{"formula": "F4 Te1", "sg": "#19", "xc": "r2SCAN+rVV10", "computed band gap [eV]": 4.96}
{"formula": "α-GaPO4", "sg": "#152", "xc": "DD-r2SCANH with spin-orbit coupling", "computed band gap [eV]": 9.16, "observed": "band gap 7.1 eV"}
{"formula": "N3 P1 Si1", "sg": "#31", "xc": "HSE", "computed band gap [eV]": 5.30}
{"formula": "Br4 K2 Te1", "sg": "#139", "xc": "HSE", "computed band gap [eV]": 2.57}
{"formula": "Rb2 Se4 Te1", "sg": "#12", "xc": "HSE", "computed band gap [eV]": 1.67}
{"formula": "Ge1 S2 Tl1", "sg": "#62", "xc": "HSE", "computed band gap [eV]": 2.11}
{"formula": "Cs2 F6 Li1 Tl1", "sg": "#225", "xc": "HSE", "computed band gap [eV]": 5.45}
{"formula": "BaTeS3", "sg": "Pnma", "xc": "HSE", "computed band gap [eV]": 2.71}
{"formula": "As2 Se2 Te1", "sg": "#31", "xc": "HSE", "computed band gap [eV]": 2.18, "observed": "As2 Se2 Te1 (amorphous): optical gap 1.01 eV (optical absorption edge)"}
{"formula": "double perovskite Ba2ScNbO6", "xc": "G0W0 with spin-orbit coupling", "computed band gap [eV]": 4.61}
{"formula": "O5 Ta2", "sg": "#5", "xc": "HSE", "computed band gap [eV]": 3.89, "observed": "O5 Ta2 (Amm2): band gap 4.0 eV (powder, diffuse reflectance)"}
{"formula": "ZnSO4", "sg": "I-4", "xc": "HSE", "computed band gap [eV]": 6.69}
{"formula": "perovskite SrBiO3", "xc": "HSE", "computed band gap [eV]": 1.20}
{"formula": "Cd1 O6 Sb2", "sg": "#162", "xc": "r²SCAN", "computed band gap [eV]": 2.42, "observed": "band gap 3.48 eV (powder, diffuse reflectance)"}
{"formula": "ordered Rb0.5Li0.5PO3", "sg": "#43", "xc": "HSE", "computed band gap [eV]": 7.19}
{"formula": "pyrochlore Gd2Mo2O7", "xc": "r²SCAN", "computed band gap [eV]": 0.00}
{"formula": "Fe1 Pt2", "sg": "#139", "xc": "r²SCAN", "computed band gap [eV]": 0.00}
{"formula": "Ba1 Li2 Te2", "sg": "#139", "xc": "HSE", "computed band gap [eV]": 2.08}
{"formula": "Ag1 Al1 Mg2 Se4", "sg": "#121", "xc": "HSE", "computed band gap [eV]": 2.86}
{"formula": "Mg2GeSiN4", "sg": "Pc", "xc": "HSE", "computed band gap [eV]": 4.89}
{"formula": "C3 N6 Nd2", "sg": "#167", "xc": "HSE", "remark": "4f levels left out", "computed band gap [eV]": 4.87}
{"formula": "As3 Ca1 Ni4", "sg": "#62", "xc": "r²SCAN", "computed band gap [eV]": 0.00}
{"formula": "Ba4 Bi1 O1 Sb1", "sg": "#107", "xc": "HSE", "computed band gap [eV]": 1.12}
{"formula": "cubic RbSrCl3", "xc": "r²SCAN", "computed band gap [eV]": 5.37}
{"formula": "Ca4Mo3O10", "sg": "I4/mmm", "xc": "r²SCAN", "computed band gap [eV]": 0.00}
{"formula": "O7 Si2 Sr1 Zr1", "sg": "#14", "xc": "HSE", "computed band gap [eV]": 6.73}
{"formula": "Ca3P14", "sg": "P21/c", "xc": "HSE", "computed band gap [eV]": 2.13}
{"formula": "Cr8 O21", "sg": "#2", "xc": "HSE", "computed band gap [eV]": 2.50}
{"formula": "Ba3 O7 Zr2", "sg": "#139", "xc": "HSE", "computed band gap [eV]": 4.71}
{"formula": "Ti5Sn", "sg": "P21/m", "xc": "r²SCAN", "computed band gap [eV]": 0.00}
{"formula": "GeAs2Te4", "sg": "R-3m", "xc": "r2SCAN+rVV10", "computed band gap [eV]": 0.28}
{"formula": "K1 S1 Tl1", "sg": "#11", "xc": "HSE", "computed band gap [eV]": 2.19}